Crystal & Space group & System & expt. & Method & Remark & Result \\
\hline
Mo$_2$RhNi & Pmmn & +2.25% biaxial strain in the (001) plane & - & r²SCAN & - & lattice constant a 4.451 Å; lattice constant b 5.428 Å; lattice constant c 4.677 Å; density 10.39 g/cm³; mean distance to the nearest neighbour 2.638 Å; shortest distance from Rh to its first shell of neighbours 2.670 Å \\
FeCo$_2$B & Pnma & -1.2% biaxial strain in the (010) plane & - & r²SCAN & - & lattice constant a 5.201 Å; lattice constant b 6.587 Å; lattice constant c 4.387 Å; density 8.155 g/cm³; mean distance to the nearest neighbour 2.043 Å; shortest distance from Fe to its first shell of neighbours 2.119 Å \\
Cr$_2$Rh$_3$ & I4/mmm & - & - & r²SCAN & - & lattice constant a 2.651 Å; lattice constant c 18.27 Å; density 10.67 g/cm³; mean distance to the nearest neighbour 2.551 Å; shortest distance from Rh to its first shell of neighbours 2.535 Å; longest distance from Rh to its first shell of neighbours 2.802 Å \\
Co$_4$PtAl$_5$ & P4/mmm & +0.8% biaxial strain in the (001) plane & - & r²SCAN & - & lattice constant a 2.827 Å; lattice constant c 14.97 Å; density 7.852 g/cm³; mean distance to the nearest neighbour 2.477 Å; shortest distance from Pt to its first shell of neighbours 2.677 Å; longest distance from Pt to its first shell of neighbours 2.827 Å \\
C$_{10}$H$_{14}$O$_4$Pt & P$\bar{1}$ & at 1.5 GPa & C10H14O4Pt (P-1): a = 5.724, b = 7.075, c = 7.942 Å (single crystal, 200 K, single-crystal X-ray diffraction, on the paper's own axes) & r²SCAN+rVV10 & - & lattice constant a 5.428 Å; lattice constant b 6.568 Å; lattice constant c 7.729 Å; density 2.722 g/cm³; mean distance to the nearest neighbour 1.172 Å; shortest distance from C to its first shell of neighbours 1.081 Å \\
Sc$_3$FeSn & Pm$\bar{3}$m & - & - & GGA-PBEsol & - & lattice constant a 4.730 Å; density 4.856 g/cm³; mean distance to the nearest neighbour 2.561 Å \\
GaBN2 & P-6m2 & at 4 GPa & - & HSE06+D3 & - & lattice constant a 2.899 Å; lattice constant c 6.414 Å; density 3.861 g/cm³; mean distance to the nearest neighbour 1.674 Å; shortest distance from Ga to its first shell of neighbours 1.674 Å; longest distance from Ga to its first shell of neighbours 1.674 Å \\
TiFe$_6$Ge$_4$Si$_2$ & P6/mmm & +3% uniaxial strain along [1-100] & - & GGA-PBEsol & doubtful & lattice constant a 4.980 Å; lattice constant c 7.735 Å; density 7.433 g/cm³; mean distance to the nearest neighbour 2.411 Å; shortest distance from Si to its first shell of neighbours 2.347 Å; longest distance from Si to its first shell of neighbours 2.364 Å \\
NiPdSn$_8$ & C222 & - & - & r²SCAN & - & lattice constant a 6.374 Å; lattice constant b 11.57 Å; lattice constant c 6.369 Å; density 7.881 g/cm³; mean distance to the nearest neighbour 2.721 Å \\
NbV4Co & F-43m & - & - & r²SCAN & - & lattice constant a 6.962 Å; density 6.999 g/cm³; mean distance to the nearest neighbour 2.586 Å \\
Ga$_2$TeSe$_4$ & I4/m & +1% uniaxial strain along [001] & - & HSE & - & lattice constant a 7.648 Å; lattice constant c 6.515 Å; density 5.080 g/cm³; mean distance to the nearest neighbour 2.489 Å; shortest distance from Ga to its first shell of neighbours 2.435 Å; longest distance from Ga to its first shell of neighbours 2.435 Å \\
TiTaNbMo6 & P312 & +0.75% biaxial strain in the (0001) plane & - & r²SCAN & - & lattice constant a 7.796 Å; lattice constant c 2.779 Å; density 10.19 g/cm³; mean distance to the nearest neighbour 2.739 Å; shortest distance from Mo to its first shell of neighbours 2.723 Å; longest distance from Mo to its first shell of neighbours 2.779 Å \\
Cd$_4$ZnHgSe$_5$Te & Cm & -3% uniaxial strain along [001] & - & HSE & - & lattice constant a 16.28 Å; lattice constant b 4.379 Å; lattice constant c 10.05 Å; density 5.947 g/cm³; mean distance to the nearest neighbour 2.612 Å; shortest distance from Hg to its first shell of neighbours 2.660 Å \\
RuMn$_2$Al$_3$ & P4/mmm & - & - & GGA-PBEsol & - & lattice constant a 2.933 Å; lattice constant c 8.942 Å; density 6.302 g/cm³; mean distance to the nearest neighbour 2.537 Å \\
BiSbO$_2$Se & Cmmm & -0.75% biaxial strain in the (001) plane & - & r²SCAN & - & lattice constant a 5.364 Å; lattice constant b 12.07 Å; lattice constant c 5.457 Å; density 8.306 g/cm³; mean distance to the nearest neighbour 2.430 Å; shortest distance from Bi to its first shell of neighbours 2.360 Å \\
Cr6FeCoB4 & Amm2 & -0.8% biaxial strain in the (001) plane & - & r²SCAN & - & lattice constant a 4.148 Å; lattice constant b 7.046 Å; lattice constant c 7.273 Å; density 7.343 g/cm³; mean distance to the nearest neighbour 2.123 Å; shortest distance from B to its first shell of neighbours 2.047 Å \\
NaNbO$_3$ & P4mm & - & NaNbO3 (Pbcm): density 4.57 g/cm³ (theoretical (X-ray) density) & HSE & - & lattice constant a 3.902 Å; lattice constant c 4.050 Å; density 4.414 g/cm³; mean distance to the nearest neighbour 2.022 Å; shortest distance from O to its first shell of neighbours 1.823 Å; longest distance from O to its first shell of neighbours 1.965 Å \\
FePt2Ga & I4/mmm & - & - & GGA-PBEsol & - & lattice constant a 3.900 Å; lattice constant c 7.326 Å; density 15.37 g/cm³; mean distance to the nearest neighbour 2.675 Å; shortest distance from Pt to its first shell of neighbours 2.675 Å; longest distance from Pt to its first shell of neighbours 2.758 Å \\
Pt$_2$ZnGe$_2$ & P$\bar{3}$m1 & at 6 GPa & - & r²SCAN & - & lattice constant a 4.265 Å; lattice constant c 5.124 Å; density 12.36 g/cm³; mean distance to the nearest neighbour 2.513 Å; shortest distance from Pt to its first shell of neighbours 2.481 Å; longest distance from Pt to its first shell of neighbours 2.642 Å \\
C$_6$N$_6$Se$_3$ & P2$_1$/m & - & - & rVV10 & - & lattice constant a 7.585 Å; lattice constant b 6.248 Å; lattice constant c 10.37 Å; density 2.710 g/cm³; mean distance to the nearest neighbour 1.406 Å; β of the conventional cell 101.4 ° \\
FeCo$_2$Ga$_4$ & I4/mmm & +1.2% biaxial strain in the (001) plane & - & GGA-PBEsol & - & lattice constant a 5.670 Å; density 8.327 g/cm³; mean distance to the nearest neighbour 2.447 Å; shortest distance from Ga to its first shell of neighbours 2.447 Å; longest distance from Ga to its first shell of neighbours 2.447 Å; strain normal to the (001) plane -1.385 % \\
Ag$_2$O$_3$ & Fdd2 & +2% biaxial strain in the (100) plane & Ag2O3 (Fdd2): a = 10.49, b = 12.869, c = 3.664 Å (diffraction, on the paper's own axes); unstrained Ag2O3 (Fdd2): density 7.084 g/cm³ & r²SCAN & - & lattice constant a 10.35 Å; lattice constant b 13.18 Å; lattice constant c 3.755 Å; density 6.840 g/cm³; mean distance to the nearest neighbour 1.989 Å; shortest distance from Ag to its first shell of neighbours 1.962 Å \\
Mo6SnPb & Pm-3 & - & - & r²SCAN & - & lattice constant a 5.129 Å; density 11.10 g/cm³; mean distance to the nearest neighbour 2.609 Å \\
Ag$_4$TeS$_5$ & I4/m & at 7.5 GPa & - & r²SCAN & - & lattice constant a 8.295 Å; lattice constant c 5.199 Å; density 6.678 g/cm³; mean distance to the nearest neighbour 2.573 Å; shortest distance from Ag to its first shell of neighbours 2.568 Å; longest distance from Ag to its first shell of neighbours 2.686 Å \\